Simulation summary

Compound  Space group  Case  Functional  Remark  Result  measured
wurtzite copper(I) bromide  -  -  SevenNet-l3i5 (machine-learned potential)  -  bulk modulus 46 GPa  CuBr (zincblende, F-43m): bulk modulus = 39 GPa
nitinol austenite  -  -  DFT (PBE)  -  volume 13.6 Å³/atom  TiNi (P21/m): volume = 13.70 Å³/atom (diffraction)
NiAs₂O₆  P3̄1m, no. 162  -  DFT (PBEsol)  -  elastic constant C44 68.88 GPa; largest spin moment on one atom 1.611 μB; Poisson's ratio (Hill average) 0.276; longitudinal speed of sound in a polycrystal 7.118 km/s; transverse speed of sound in a polycrystal 3.961 km/s; elastic Debye temperature 615.1 K  ordered moment = 2.11 μB (for Ni, neutron powder diffraction)
alpha-tin  Fd3̄m, no. 227  at a pressure of 1.5 GPa  DFT-LDA  -  lattice constant a 6.400 Å; density 6.017 g/cm³; mean distance to the nearest neighbour 2.771 Å  Sn (α (gray tin, diamond cubic), Fd-3m) at ambient pressure: density = 5.77 g/cm³; Sn (α (grey, cubic), Fd-3m) at ambient pressure: a = 6.49 Å
PtSeTe  P3m1, no. 156  ε_[112̄0] = +2.4%, uniaxial  MACE-MPA-0 (machine-learned potential)  doubtful: it relaxed to a cell whose proportions differ from the given one's by over 8%  volume 24.0 Å³/atom  -
AlWCo₆  P4/mmm, no. 123  -  DFT (PBEsol)  -  magnetic moment 0.10 μB/atom  -
RbAg₃O₂  P3̄m1, no. 164  -  MACE-MPA-0 (machine-learned potential)  -  elastic constant C11 30.46 GPa; elastic constant C12 17.61 GPa; elastic constant C13 4.37 GPa; elastic constant C33 6.96 GPa; elastic constant C44 0.56 GPa  -
Ge2N2O  Cmc21  -  DFT (PBEsol)  -  static dielectric constant 7.6  -
LiHgB₂C₂  P3̄m1, no. 164  -  MACE-MPA-0 (machine-learned potential)  doubtful: it relaxed to a cell whose proportions differ from the given one's by over 8%  lowest optical phonon at the zone centre (negative if imaginary) -53.30 cm⁻¹  -
Ti2MoCN2  P3m1  -  PET-MAD-S 1.6 (machine-learned potential)  -  formation energy -1.25 eV/atom  -
Cs₂VMo₃O₁₂  C2, no. 5  -  PBE+U  -  volume 15.7 Å³/atom  -
rhombohedral antimony  -  (0001) plane strained biaxially by -2.4%  PET-OMat-S (machine-learned potential)  without LO-TO splitting  highest zone-center phonon 155 cm-1  unstrained Sb (R-3m): highest zone-centre phonon = 155.8 cm⁻¹ (single crystal, 7 K, femtosecond pump-probe reflectivity)